Calculated properties

- tin germanide (Sn3Ge) [No. 156], (11-20)-oriented surface, H-passivated thin film, t = 4.5 Å: r2SCAN ionization potential (IP) 5.46 eV
- rhombohedral AlBiO3(11-20) surface, 5.4 Å thick: optB88-vdW ionization potential (IP) 4.43 eV
- 1T-HfS2 [P-3m1], sheet, 2 layers: r2SCAN+rVV10 ionization potential (IP) 6.66 eV
- hafnium titanium sulfide (HfTiS4) [No. 7], (010)-oriented surface, 12.4 Å thick: r2SCAN ionization potential (IP) 6.43 eV
- K4PtNiH4 [P4/mmm], (110) surface, 11.4 Å film: HSEsol (remark: doubtful: the step to a band edge, which was taken from another method's bands, may not hold here) ionization potential (IP) 2.81 eV
- SiGe [R3m], (11-20) surface, 9.9 Å film, hydrogen-capped: PBE ionization potential (IP) 4.56 eV
- wurtzite AlAs [P63mc], (10-10) surface, 3.5 Å film: HSE06@PBE ionization potential (IP) 6.08 eV; vs measured: AlAs (F-43m): ionisation energy 6 eV
- rock-salt PbTe(001) surface, 12.9 Å thick: HSEsol (remark: doubtful: the k-points may have missed a band edge, or a crossing of bands) ionization potential (IP) 5.02 eV; vs measured: PbTe (Fm-3m): ionisation energy 5 eV (photoemission threshold)
- Ge2SSe [No. 11], isolated sheet, 2L: PBEsol ionization potential (IP) 4.71 eV; vs measured: Ge2SSe (alloy, Pnma): ionisation energy 5.6 eV (XPS)
- GaNbO4 [I-4m2], (100) surface, 3.8 Å film: PBEsol ionization potential (IP) 7.91 eV
- In2PAs(110) surface [No. 122], 8.5 Å thick: HSE06@PBE ionization potential (IP) 5.39 eV
- ZnWO4 [P2/c], (001) surface, 10.0 Å film: HSE06@PBE ionization potential (IP) 9.02 eV